Computed values

| crystal | space group | system | method | remark | volume [Å³/atom] | experiment |
|---|---|---|---|---|---|---|
| CuZn<sub>2</sub>O<sub>3</sub> | P6<sub>3</sub>mc, #186 | - | MACE-MPA-0 (machine-learned potential) | - | 12.2 | - |
| Na2KAlF6 | Fm-3m | - | PBEsol | - | 15.1 | - |
| TiSi | Cmmm | +1% biaxial strain in the (010) plane | PBE | - | 14.8 | - |
| Zr3Mn8Si | P3m1 | no spin | PBEsol | - | 13.0 | - |
| Hf<sub>3</sub>TaSe<sub>7</sub>Te | P3m1, #156 | - | rVV10 | - | 25.6 | - |
| MgNi<sub>2</sub>P | Pnma, #62 | - | MACE-MPA-0 (machine-learned potential) | - | 13.0 | - |
| CrFeAlSb | P2<sub>1</sub>, #4 | -1% uniaxial deformation along [001] | PBE | - | 15.3 | - |
| Cd<sub>3</sub>SeTe<sub>2</sub> | Imm2, #44 | - | PBE | - | 34.2 | - |
| BaSrIrO4 | I4mm | +2.4% biaxial strain in the (001) plane | SevenNet-l3i5 (machine-learned potential) | - | 15.6 | - |
| PbMgSSe | P3m1 | - | PBE | - | 24.1 | - |
| SiGe | I-4m2 | - | PET-OMAD-S (machine-learned potential) | - | 16.6 | - |
| Sr<sub>2</sub>ZrTiO<sub>6</sub> | I4/m, #87 | - | MACE-MPA-0+D3(BJ) (machine-learned potential) | - | 13.1 | - |
| NaLaZr2O6 | P4/mmm | - | PBEsol | - | 13.8 | - |
| GeS | R3m, #160 | - | MACE-MPA-0 (machine-learned potential) | - | 21.0 | GeS (Pnma): volume = 20.54 Å³/atom (diffraction) |
| In<sub>2</sub>GaP<sub>3</sub> | I-4m2, #119 | - | PET-OMat-S+D3(BJ) (machine-learned potential) | - | 23.7 | - |
| In<sub>2</sub>Ga<sub>2</sub>AlN<sub>5</sub> | Imm2, #44 | (001)-plane biaxial strain: -1% | MACE-MPA-0 (machine-learned potential) | - | 12.8 | - |
| InBN<sub>2</sub> | P3m1, #156 | - | revPBE | - | 10.9 | - |
| NbP | I4<sub>1</sub>md, #109 | (110)-plane biaxial strain: -3% | PBEsol | - | 14.9 | - |
| Sr<sub>2</sub>HfZrO<sub>6</sub> | P4/mmm, #123 | - | PBEsol | - | 14.0 | - |
| CsRbPtCl<sub>6</sub> | F-43m, #216 | under an applied pressure of 2 GPa | PBE | - | 27.3 | - |
| ZrSi<sub>7</sub>C<sub>8</sub> | P3m1, #156 | - | MACE-MPA-0 (machine-learned potential) | - | 11.2 | - |
| NaLaTi<sub>2</sub>O<sub>6</sub> | Pmm2, #25 | under an applied pressure of 7.5 GPa | LDA | - | 10.9 | - |
| Y<sub>2</sub>Ni<sub>12</sub>As<sub>7</sub> | P-6, #174 | - | PET-OMat-S (machine-learned potential) | - | 13.8 | - |
| Mg<sub>3</sub>ZnS<sub>2</sub>Se<sub>2</sub> | I4/mmm, #139 | - | MACE-MPA-0 (machine-learned potential) | - | 19.0 | - |
| Li<sub>3</sub>Cu<sub>5</sub>O<sub>4</sub> | C2, #5 | - | r2SCAN | - | 12.4 | - |
| Hf<sub>3</sub>Zr<sub>2</sub>C<sub>5</sub> | R-3m, #166 | - | PBEsol | - | 12.4 | - |
| CuInBr4 | R-3m | - | PBEsol | - | 26.5 | - |
| MnFePd<sub>6</sub> | P4/mmm, #123 | (001)-plane biaxial strain: +1.5% | PBEsol | - | 14.3 | - |
| MgZn<sub>7</sub>O<sub>8</sub> | R3m, #160 | (10-10)-plane biaxial strain: -1.5% | rigid-ion Morse (force field) | - | 11.6 | - |
| InAuO | Cmme | at 3 GPa | MACE-MPA-0 (machine-learned potential) | doubtful: it relaxed to a cell whose proportions differ from the given one's by over 8% | 19.2 | - |
| cubic perovskite LaAlO<sub>3</sub> | - | (001)-plane biaxial strain: +2.4% | PBE | - | 11.5 | unstrained LaAlO3 (Pm-3m): volume = 11.08 Å³/atom (diffraction) |
| LaGaO<sub>3</sub> | Pm-3m, #221 | - | MACE-MPA-0 (machine-learned potential) | - | 12.0 | LaGaO3 (Pnma): volume = 11.78 Å³/atom (diffraction) |